Calculated properties

* w-boron nitride: DFT (PBE) computed energy gap 5.1 eV [experiment: BN (h-BN, P63/mmc): band gap = 5.9 eV (approximate)]
* CoNiPtSi6 in Imm2, No. 44: DFT (PBEsol) computed energy gap 0.0 eV
* trigonal intermetallic CuAgInSn in P3m1, No. 156, (11-20) surface, 6.4 Å slab: revPBE computed energy gap 0.0 eV
* tetragonal As$_2$Ga$_4$PSb in P-42m, No. 111: DFT (LDA) (remark: doubtful: the gap is so narrow that the bands may be crossed or inverted) computed energy gap 0.1 eV
* Ti2MoAl in Fm-3m, (110) surface, 6.7 Å film: DFT (PBE) computed energy gap 0.0 eV
* tetragonal lanthanum copper antimonide LaCuSb$_2$ in P4/nmm, No. 129: PBE+D3 computed energy gap 0.0 eV [experiment: band gap = 0 eV (a metal, no gap)]
* Bi2Te3 in R-3m, sheet, 2 layers: PBE+D3 computed energy gap 0.6 eV [experiment: Bi2Te3 (rhombohedral tetradymite, R-3m): band gap = 0.14 eV (film, 10 layers, 300 K, ARPES)]
* In3GaSe4, sheet: rev-vdW-DF2 computed energy gap 1.4 eV